First-principles data

## rhombohedral GaCsS2 (R-3m, no. 166)
PBEsol results
atomic volume: 23.2 Å³ per atom
experimental value: GaCsS2 (C2/c): volume = 30.83 Å³/atom (diffraction)

## trigonal In2SrH2 (P-3m1, no. 164)
LDA results
atomic volume: 17.9 Å³ per atom

## orthorhombic Al2Ru3Ta (Cmmm, no. 65)
PBEsol results
atomic volume: 14.0 Å³ per atom

## rhombohedral SnPt2La (R-3m, no. 166)
PBEsol results
atomic volume: 22.0 Å³ per atom